DFT results

With SevenNet-0 (machine-learned potential), we obtain for CsSc3Au2Te6 (C2/m) (+0.75% uniaxial strain along [010]) an average volume per atom of 32 Å³ per atom. With WC, we obtain for Li2LuCl5 (I4/m) (-1.5% uniaxial strain along [110]) (remark: doubtful) a hole effective mass m_h* harmonically averaged over directions of 1.259 m_0. With DFT-PBE, we obtain for 2H-copper indium oxide ((11-20)-plane biaxial strain: +0.8%) (remark: without LO-TO splitting) an ω_max(Γ) of 661 cm⁻¹. In the lab, unstrained CuInO2 (3-layer polytype, R-3m) shows a highest zone-centre phonon of 678 cm⁻¹ (powder, Raman). With PET-MAD-S 1.6 (machine-learned potential), we obtain for HfMoCN (P3m1) a minimum optical phonon frequency ω_min at the Γ point (imaginary modes negative) of 139.2 cm⁻¹. Calculations on GeSiO4 (P63) with DFT-PBEsol yield a hole effective mass m_h* harmonically averaged over directions of 2.130 m_0. With DFT-PBEsol, we obtain for Fe2CoPt2 (I4mm, #107) (remark: doubtful) an electronic density of states near the Fermi level (within about 0.2 eV) of 0.790 states/eV per atom and a spin polarization near the Fermi level of -27.87 %. With DFT-PBE, we obtain for TiWO5 (Pmn21, #31) ((001)-plane biaxial strain: -0.5%) a maximum distance from W to its first-shell neighbors of 2.160 angstrom and an out-of-plane strain ε_⊥ for the (001) orientation of 0.420 %. With WC, we obtain for Sn3SSeTe (P3m1, #156) a formation energy from the elements of -0.4 eV/atom. Calculations on La2NiGe3 (P6/mmm, #191) with DFT-PBE yield a unit-cell parameter a of 8.429 angstrom and a c-axis length of 4.357 angstrom. Calculations on vuorelainenite (MnV2O4) with DFT (r2SCAN) yield a net magnetic moment μ of 0.1 μB/atom. In experiments on it, the saturation moment per atom is 0.3 μB (spinel). Calculations on In3GaSb4 (Cm) with HSEsol yield a calculated electronic band gap of 0.0 eV. With DFT-PBE, we obtain for HfO2 (P42/nmc) an average volume per atom of 11 Å³ per atom. In experiments on HfO2 (P21/c), the volume is 11.53 Å³/atom (diffraction). With GFN1-xTB (tight binding), we obtain for epsilon-Ti2N (P42/mnm) a minimum optical phonon frequency ω_min at the Γ point (imaginary modes negative) of -139.7 cm⁻¹. With PET-OMat-S (machine-learned potential), we obtain for MnCoNi6 (P4/mmm) an average volume per atom of 11 Å³ per atom. Calculations on MgZnO2 (Pm) (+2.25% shear strain between [001] and [010]) with GLLB-SC (remark: doubtful) yield a hole effective mass m_h* harmonically averaged over directions of 0.992 m_0. With SCAN, we obtain for CrB-type vanadium monoboride ((001)-plane biaxial strain: -0.75%) an electronic density of states near the Fermi level (within about 0.2 eV) of 0.279 states/eV per atom and a Fermi-surface average of v_F of 4.059 10⁵ m/s. With DFT (r2SCAN), we obtain for MgCdH3F (Amm2, #38) a formation energy from the elements of -0.8 eV/atom. With DFT-PBE, we obtain for ScIn2GaN4 (P3m1, #156) (at 10 GPa) (remark: without LO-TO splitting) an ω_max(Γ) of 698 cm⁻¹. Calculations on LiBiTeO6 (Imma, #74) with HSE06@PBE yield a calculated electronic band gap of 1.7 eV. With DFT-PBEsol, we obtain for GeTi3C3Sn (Pm, #6) an average volume per atom of 15 Å³ per atom. Calculations on Zr3Cu4Pb2 (P-62m, #189) with DFT-PBEsol yield a mass density of 9.726 g/cc, a mean NN distance of 2.579 angstrom, a unit-cell parameter a of 6.641 angstrom, a c-axis length of 4.212 angstrom and an average of the 9 shortest interatomic distances from the Pb site of 2.853 angstrom. Calculations on Cu2AlGaO4 (P312) with DFT-PBEsol (remark: doubtful) yield a hole effective mass m_h* harmonically averaged over directions of 3.930 m_0. With GW (G₀W₀@LDA), we obtain for YSeH (P-6m2, #187) ((0001)-plane biaxial strain: +1%) a calculated electronic band gap of 2.2 eV. Calculations on RhCo (R-3m, #166) ((11-20)-plane biaxial strain: -1%) with DFT-PBEsol yield a net magnetic moment μ of 0.9 μB/atom.